Simulation summary

crystal; space group; case; theory; remark; result; experiment
AsAuSi; R3m; -; DFT-r2SCAN; without LO-TO splitting; ω_max(Γ) 485 cm-1; -
Hf2N4VZr; P3m1; -; DFT-PBEsol; -; "lowest q = 0 optical phonon frequency ν_opt (minus sign if imaginary) 95.30 cm-1; e-ph resistivity at 300 K (I ∥ ab) 104.3 μΩ-cm; phonon contribution to the c-axis resistivity at 300 K 36.74 μΩ-cm; electron-phonon coupling strength λ 0.695; electron mean free path at 300 K 2.473 nm"; -
Ag4Mg3Zr; P4/mmm; -; MACE-MPA-0 (machine-learned potential); -; "Voigt–Reuss–Hill shear modulus 27.00 GPa; VRH Young's modulus 71.05 GPa; single-crystal elastic constant C11 114.6 GPa; single-crystal elastic constant C12 25.71 GPa; single-crystal elastic constant C13 55.77 GPa; single-crystal elastic constant C33 75.99 GPa"; -
Lu2BiSbO6; R3; -1% biaxial strain in the (0001) plane; MS-B86bl; -; computed smallest direct gap 3.591 eV; -
Ag2Te4TiZn; I-4; -; DFT-r2SCAN; without LO-TO splitting; ω_max(Γ) 273 cm-1; -
Re2S3Te; Pm; -; r²SCAN+rVV10; doubtful: it includes the strain energy of another functional's geometry; formation energy -0.35 eV per atom; -
PdTe4Zr; P-3m1; -; rSCAN; -; V/N 29.1 Å3/atom; -
hcp Lu; -; ε_biax = +3% in the (11-20) plane; HSE12; -; V/N 32.1 Å3/atom; unstrained Lu (P63/mmc): volume = 29.69 Å³/atom (diffraction)